DFT results

Crystal; Space group; System; experiment; Theory; Remark; Result
In4N2PSb; #8; +1% biaxial strain in the (001) plane; -; DFT-PBEsol; -; "electronic DOS in a window of about ±0.2 eV centered on the Fermi energy 0.228 states/eV per atom; elastic strain energy 1.014 meV atom⁻¹; mean in-plane stress σ∥ (positive = tensile) 0.845 GPa"
NbTaCN; #156; -2.4% biaxial strain in the (0001) plane; -; DFT-PBE; -; "electronic DOS in a window of about ±0.2 eV centered on the Fermi energy 0.554 states/eV per atom; elastic strain energy 11.79 meV atom⁻¹; mean in-plane stress σ∥ (positive = tensile) -6.372 GPa"
HfTi2CN2; #156; -; -; DFT-r2SCAN; -; electronic DOS in a window of about ±0.2 eV centered on the Fermi energy 0.351 states/eV per atom
D022 Ni3V; #139; at 3 GPa; -; DFT-PBE; -; "electronic DOS in a window of about ±0.2 eV centered on the Fermi energy 0.645 states/eV per atom; avg. Fermi velocity vF 2.785 10⁵ m/s"
Cd2Sn2SeTe3; #25; +2.4% uniaxial strain along [001]; -; DFT-r2SCAN; -; electronic DOS in a window of about ±0.2 eV centered on the Fermi energy 0.175 states/eV per atom
Al3AuLa; #107; on the lattice of LaCuAl3; -; DFT-PBE; -; "electronic DOS in a window of about ±0.2 eV centered on the Fermi energy 0.252 states/eV per atom; free-carrier plasma energy averaged over all directions 4.106 eV; intraband plasma frequency ωp (E ∥ ab) 4.219 eV; Drude plasma frequency for light polarized along c 3.869 eV; bulk resistivity × MFP, directional mean 21.80 10⁻¹⁶ Ω m²; ρλ figure of merit for basal-plane transport 21.30 10⁻¹⁶ Ω m²"
TaWSe3Te; #156; -2.4% uniaxial strain along [11-20], other dimensions held; -; optB86b-vdW; -; electronic DOS in a window of about ±0.2 eV centered on the Fermi energy 0.701 states/eV per atom
Cu2AuIn; F-43m; at 12 GPa; -; PBEsol+D3(BJ); -; "electronic DOS in a window of about ±0.2 eV centered on the Fermi energy 0.244 states/eV per atom; avg. Fermi velocity vF 13.31 10⁵ m/s"
Ni2PdIrSi4; #6; +2% biaxial strain in the (010) plane; -; revPBE; -; electronic DOS in a window of about ±0.2 eV centered on the Fermi energy 0.290 states/eV per atom
VSnS2Se2; P3m1; +2.25% biaxial strain in the (0001) plane, other dimensions held; -; PBE+D3(BJ); -; "electronic DOS in a window of about ±0.2 eV centered on the Fermi energy 0.319 states/eV per atom; degree of spin polarisation around EF 82.22 %; largest atomic spin magnetic moment 1.183 μ_B; elastic strain energy 9.614 meV atom⁻¹; mean in-plane stress σ∥ (positive = tensile) 3.172 GPa"
Nb2MoN3; #164; -; -; DFT-PBEsol; -; electronic DOS in a window of about ±0.2 eV centered on the Fermi energy 0.556 states/eV per atom
MnCrSi2; #31; on the lattice of TiMnSi2; -; DFT-PBEsol; doubtful; "electronic DOS in a window of about ±0.2 eV centered on the Fermi energy 0.602 states/eV per atom; degree of spin polarisation around EF -36.90 %"
α-NiS; P63/mmc; +2% biaxial strain in the (0001) plane, other dimensions held; -; DFT-PBE; -; "electronic DOS in a window of about ±0.2 eV centered on the Fermi energy 0.665 states/eV per atom; avg. Fermi velocity vF 3.540 10⁵ m/s"
PdPt3GeSi3; #6; -; -; rev-vdW-DF2; -; electronic DOS in a window of about ±0.2 eV centered on the Fermi energy 0.252 states/eV per atom
Nb2CAs MAX phase; P63/mmc; -2.4% biaxial strain in the (0001) plane; -; r²SCAN+rVV10; -; electronic DOS in a window of about ±0.2 eV centered on the Fermi energy 0.367 states/eV per atom
VNb2N3; #71; at 1.5 GPa; -; BLYP; -; "electronic DOS in a window of about ±0.2 eV centered on the Fermi energy 0.594 states/eV per atom; degree of spin polarisation around EF 37.21 %; largest atomic spin magnetic moment 1.587 μ_B"
CrTaN2; #156; -; -; DFT-r2SCAN; -; "electronic DOS in a window of about ±0.2 eV centered on the Fermi energy 0.377 states/eV per atom; avg. Fermi velocity vF 4.269 10⁵ m/s; degree of spin polarisation around EF 3.85 %; largest atomic spin magnetic moment 2.005 μ_B"
CuNd2O4; #139; +1.5% biaxial strain in the (001) plane; CuNd2O4 (I4/mmm): ordered moment 1.3 μB (for Nd, roughly, at 0.4 K, by neutron scattering, on a single crystal); DFT-r2SCAN; -; "electronic DOS in a window of about ±0.2 eV centered on the Fermi energy 1.237 states/eV per atom; degree of spin polarisation around EF 93.17 %; largest atomic spin magnetic moment 2.831 μ_B; elastic strain energy 7.195 meV atom⁻¹; mean in-plane stress σ∥ (positive = tensile) 5.709 GPa"
NbLaSr2O6; #123; -; -; DFT (LDA); -; electronic DOS in a window of about ±0.2 eV centered on the Fermi energy 0.187 states/eV per atom
AsVSe4; #187; on the lattice of SbVSe4; -; PBE+D3(BJ); -; "electronic DOS in a window of about ±0.2 eV centered on the Fermi energy 0.379 states/eV per atom; degree of spin polarisation around EF -16.00 %; largest atomic spin magnetic moment 1.019 μ_B"
bcc Sn; Im-3m; -; -; DFT-r2SCAN; -; "electronic DOS in a window of about ±0.2 eV centered on the Fermi energy 0.559 states/eV per atom; avg. Fermi velocity vF 15.39 10⁵ m/s; energy difference ΔE with respect to the P63/mmc phase 225.8 meV atom⁻¹"
MnFeCo3Ni3; P-4m2; at 3 GPa; -; DFT-PBEsol; -; "electronic DOS in a window of about ±0.2 eV centered on the Fermi energy 1.169 states/eV per atom; degree of spin polarisation around EF 1.99 %; largest atomic spin magnetic moment 2.649 μ_B"
ZnCu7; #10; -2% uniaxial strain along [100]; -; DFT-PBEsol; -; "electronic DOS in a window of about ±0.2 eV centered on the Fermi energy 0.323 states/eV per atom; σ_uniaxial (tensile > 0) -3.095 GPa"
YAg4In; F-43m; -; -; DFT-PBE; doubtful; electronic DOS in a window of about ±0.2 eV centered on the Fermi energy 0.073 states/eV per atom